DFT results

V4AgGaC2 (P-6m2) by HSE06 -> average DOS within approximately ±0.4 eV of the Fermi level 0.405 states/eV per atom
AgY5 (P4/mmm) by HSE06 -> average DOS within approximately ±0.4 eV of the Fermi level 1.236 states/eV per atom
LaNi2O4 (C2/c), Zr_La, substituted fraction x = 1/4 by PBEsol+DMFT -> largest persistent d-electron local moment in the paramagnet 1.601 μB, largest equal-time local magnetic moment of any d shell 1.745 μB
MoNbSe2Te2 (Cm), freestanding sheet, number of layers: 1 by rev-vdW-DF2 -> energy of cleavage 0.5 J m-2
CuRuZn2(10-10) slab (R-3m), 7.7 Å slab by HSE06 -> vacuum work function 4.4 eV
AgY4Zn(101) slab (P4/mmm), 10.2 Å slab by r2SCAN+rVV10 -> vacuum work function 3.0 eV
AlCaPt (Pbcm) by r2SCAN -> volume per atom 21 Å³ per atom; vs expt.: AlCaPt (Pnma): volume 19.82 Å³/atom (293 K, diffraction)
AsHRb2Sn (P21/m) by r2SCAN -> ΔE_f -0.4 eV atom⁻¹
MoS5Te3W3 (P1) by r2SCAN+D3(BJ) -> computed largest spacing between adjacent energy levels near the Fermi level 0.808 eV, computed gap between the highest occupied and lowest unoccupied levels 0.808 eV
MnP-type platinum silicide by PBEsol -> ΔE_f -0.7 eV atom⁻¹; vs expt.: formation enthalpy -120 kJ/mol (298.15 K)
Cs2F5Hg (P4/mmm), neutral V_F (6-fold site), calculated in a cell of 32 atoms by HSE12s -> average DOS within approximately ±0.4 eV of the Fermi level 0.360 states/eV per atom
alpha-sodium thioantimonate by r2SCAN+D3(BJ)-ATM -> computed band gap 2.4 eV